(0 1 0)-oriented Cr2Nb2CN surface [P2_1/m], film thickness 7.6 Å / DFT-PBEsol (remark: doubtful) / magnetic moment 0.18 μB per atom
Pt3Co2Ru2Ge2Si2 [P3m1] / optB86b-vdW / magnetic moment 0.18 μB per atom
MnTi2B6 [R-3m] / HSEsol / magnetic moment 0.37 μB per atom
(1 1 1)-oriented alpha-Fe surface, film thickness 11.3 Å / DFT-PBEsol / magnetic moment 2.33 μB per atom
L12 Ni3Cu / WC (remark: doubtful) / magnetic moment 0.38 μB per atom
(1 1 0)-oriented Ni3CoB2 surface [Fmm2], film thickness 5.4 Å / WC / magnetic moment 0.14 μB per atom
(0 0 1)-oriented rock-salt MnO surface, film thickness 4.3 Å / optB88-vdW (remark: not the ground state) / magnetic moment 2.46 μB per atom
NiPS3 [C2/m], 2D sheet, 1 layer thick / DFT (LDA) (remark: not the ground state) / magnetic moment 0.30 μB per atom
MnBiSbTe4 [R3m], sheet, 1 layer / r2SCAN+rVV10 / magnetic moment 0.71 μB per atom
CuLi2O2 [Immm] / DFT-r2SCAN / magnetic moment 0.20 μB per atom; vs experiment: saturation moment per atom = 0.198 μB (single crystal, in a saturating field, 1.45 K, pulsed-field magnetization to 60 T)
PbBiFeTiO6 [Imm2] / mBJ / magnetic moment 0.50 μB per atom
Co, (001) film, about 10 Å thick, with Pt for the outermost Co / DFT-PBEsol (remark: doubtful) / magnetic moment 1.23 μB per atom
(0001)-oriented MnLi2O2 surface [P-3m1], film thickness 5.2 Å / PW91 / magnetic moment 1.00 μB per atom
(1 1 0)-oriented Ni2CoFe3 surface [Pmmm], film thickness 8.2 Å / DFT-PBE / magnetic moment 1.86 μB per atom
V3NbSe8 [C2/m] / DFT-r2SCAN / magnetic moment 0.35 μB per atom
(0 0 1)-oriented TaFeO4 surface [P2_1/c], film thickness 10.2 Å / DFT-PBEsol (remark: not the ground state) / magnetic moment 0.81 μB per atom